First-principles data

At the HSE06 level, Al4C4Si (space group P6_3mc) (+0.75% biaxial strain in the (0001) plane) (remark: without LO-TO splitting) shows a highest-frequency Γ mode without LO–TO splitting of 930 cm⁻¹.
According to PBEsol, ordered Ge0.25Si0.75 (space group Fmm2) (remark: without LO-TO splitting) has a highest-frequency Γ mode without LO–TO splitting of 500 cm⁻¹. As measured, Ge0.25Si0.75 (diamond-type random alloy, Fd-3m) has a highest zone-centre phonon of 502 cm⁻¹ (film, 300 K, Raman scattering).
At the PBEsol level, 27R-CSi (space group R3m) (+0.8% biaxial strain in the (0001) plane) (remark: without LO-TO splitting) shows a highest-frequency Γ mode without LO–TO splitting of 932 cm⁻¹. In experiments on unstrained CSi (3-layer polytype, F-43m), the highest zone-centre phonon is 795 cm⁻¹ (Raman).
At the HSE06 level, NiRh5 (space group P4/mmm) (at 4 GPa) (remark: without LO-TO splitting) shows a highest-frequency Γ mode without LO–TO splitting of 284 cm⁻¹.
At the MACE-MPA-0 (machine-learned potential) level, gamma-Si3N4 (space group Fd-3m) (+2% biaxial strain in the (111) plane) (remark: without LO-TO splitting) shows a highest-frequency Γ mode without LO–TO splitting of 899 cm⁻¹. In experiments on unstrained Si3N4 (beta, P63/m), the highest zone-centre phonon is 1045 cm⁻¹ (ceramic, 300 K, micro-Raman).
According to PBEsol, Hf3Ni2Ga (space group P4/mmm) (remark: without LO-TO splitting) has a highest-frequency Γ mode without LO–TO splitting of 194 cm⁻¹.
At the r2SCAN level, ordered MgSi0.75Ge0.25N2 (space group P1) (remark: without LO-TO splitting) shows a highest-frequency Γ mode without LO–TO splitting of 938 cm⁻¹.
According to HSE06, PSrZn (space group C2/m) (remark: without LO-TO splitting) has a highest-frequency Γ mode without LO–TO splitting of 256 cm⁻¹.
According to PET-OMAD-S (machine-learned potential), ordered Si0.25Ge0.75 (space group I-42d) (remark: without LO-TO splitting) has a highest-frequency Γ mode without LO–TO splitting of 388 cm⁻¹.
According to r2SCAN, VP (space group Cmcm) (remark: without LO-TO splitting) has a highest-frequency Γ mode without LO–TO splitting of 468 cm⁻¹.
At the LDA level, ordered In0.25Al0.75P0.75Sb0.25 (space group Pmm2) (remark: without LO-TO splitting) shows a highest-frequency Γ mode without LO–TO splitting of 424 cm⁻¹.
According to PBEsol, F6INa (space group R-3) (remark: without LO-TO splitting) has a highest-frequency Γ mode without LO–TO splitting of 571 cm⁻¹.
At the r2SCAN level, Au2InSb (space group Pm) (+1.5% uniaxial strain along [010], other dimensions held) (remark: without LO-TO splitting) shows a highest-frequency Γ mode without LO–TO splitting of 139 cm⁻¹.
According to vdW-DF-C09, ordered RbMg0.5Cd0.5F3 (space group Fm-3m) (remark: without LO-TO splitting) has a highest-frequency Γ mode without LO–TO splitting of 498 cm⁻¹.
At the optB88-vdW level, AsGaSSe3 (space group P1) (remark: without LO-TO splitting) shows a highest-frequency Γ mode without LO–TO splitting of 347 cm⁻¹.
According to HISS, tetragonal Pt2Si (remark: without LO-TO splitting) has a highest-frequency Γ mode without LO–TO splitting of 338 cm⁻¹.